Computed values

Task: estimate the DFT (PBE) result for γ-ZrH (P4₂/mmc) (at 12 GPa).
Answer: volume 12.0 Å³/atom
In the lab, ZrH (P42/mmc) at ambient pressure shows a volume of 13.01 Å³/atom (diffraction).

Task: estimate the PBE+D3(BJ) result for hexagonal B1 Ga1 N1 P1 (P6̄m2).
Answer: volume 16.1 Å³/atom

Q: What does PBE+D3(BJ) give for 3C-SiC (F4̄3m)?
A: The volume is 10.3 Å³/atom.
As measured, SiC (F-43m) has a volume of 10.35 Å³/atom (diffraction).

Task: estimate the DFT-LDA result for In5GaSb6 (P3m1).
Answer: volume 32.9 Å³/atom

Task: estimate the SevenNet-l3i5 (machine-learned potential) result for HfTiN2F2 (P-4m2).
Answer: volume 11.0 Å³/atom

Task: estimate the r²SCAN+rVV10 result for WMo3Te8 (Pmm2) (-2% biaxial strain in the (010) plane).
Answer: volume 25.0 Å³/atom

Task: estimate the MACE-MPA-0 (machine-learned potential) result for orthorhombic Ge1 La3 N3 O2 (Fmm2).
Answer: volume 14.9 Å³/atom

Q: What does RPBE give for trigonal Br6 Cs2 Hf1 V1 (P3̄m1) (remark: doubtful)?
A: The volume is 35.4 Å³/atom.

Task: estimate the MACE-MPA-0 (machine-learned potential) result for rhombohedral Al3 In1 O6 (R3).
Answer: volume 9.7 Å³/atom

Q: What does rev-vdW-DF2 give for tetragonal C1 Ge2 (I4/mmm)?
A: The volume is 15.0 Å³/atom.

Task: estimate the PET-OMAD-S (machine-learned potential) result for rock-salt ZrN (Fm3̄m) (+2.25% uniaxial strain along [001]).
Answer: volume 12.0 Å³/atom
In experiments on unstrained ZrN (Fm-3m), the volume is 11.99 Å³/atom (diffraction).

Task: estimate the PET-MAD-S 1.6+D3(BJ) (machine-learned potential) result for tetragonal H (I4/mmm) (-1.2% uniaxial strain along [001]).
Answer: volume 13.7 Å³/atom